MACE-MPA-0 (machine-learned potential) run on Ti2WO6 (C2, no. 5) (remark: doubtful: it relaxed to a cell whose proportions differ from the given one's by over 8%; without LO-TO splitting) finished: highest zone-center phonon = 779 cm-1
optPBE-vdW run on Zn2SbMn3O8 (R-3m, no. 166) (remark: not the ground state) finished: volume = 12 Å³/atom
DFT (LDA) run on Zn2TlI5 (C2, no. 5), in the CsZn2I5 lattice finished: calculated smallest direct gap = 2.894 eV
MEAM (force field) run on MoPd7 (I4/mmm), -0.75% biaxial strain in the (100) plane finished: volume = 15 Å³/atom
DFT-PBEsol run on IrCr3 (Pm-3m, no. 221) finished: volume = 12 Å³/atom [expt.: IrCr3 (Pm-3n): volume 12.71 Å³/atom (diffraction)]
optB88-vdW run on TiSiGe (Fdd2, no. 43) finished: calculated band gap = 0.0 eV
OFR2 run on Ir3Ru (Pm-3m, no. 221), in the ZrIr3 lattice finished: density of states within about 0.2 eV of the Fermi level = 1.104 states/eV per atom, mean Fermi velocity = 5.828 10⁵ m/s
optB88-vdW run on GaIn2N3 (Imm2) finished: calculated smallest direct gap = 0.152 eV